First-principles data

Q: What does MACE-MPA-0 (machine-learned potential) give for Ni₂Ag₃Cu₂ in #12 (remark: without LO-TO splitting)?
A: The highest-frequency Γ mode without LO–TO splitting is 201 1/cm.

Q: What does DD-r2SCANH give for H₄PbNCl₃ in #146?
A: The calculated direct band gap is 4.882 eV.

Task: estimate the HSE06 result for VAu₅As in #123 (remark: not the ground state).
Answer: total magnetic moment per atom 0.44 μB per atom

Task: estimate the SCAN+rVV10 result for Al₅GaP₅As in #25.
Answer: harmonic mean of the directional hole effective masses 0.356 m0

Task: estimate the r2SCAN+D3(BJ)-ATM result for C₁₆H₁₁BrO in #14.
Answer: cell volume per atom 10.4 Å³/atom
In experiments on it, the volume is 10.64 Å³/atom (153 K, diffraction).

Q: What does HSE12 give for Fe2Pt in P-3m1?
A: The cell volume per atom is 14.0 Å³/atom.

Q: What does PET-OMAD-S (machine-learned potential) give for Zr₂ScFe₂Cu in #107 (+1.2% biaxial strain in the (110) plane)?
A: The cell volume per atom is 15.8 Å³/atom.

Q: What does HSE06+D3 give for Na₂H₁₆SO₁₂ in #2 (+0.75% biaxial strain in the (001) plane)?
A: The electron effective mass m* is 0.52 m0.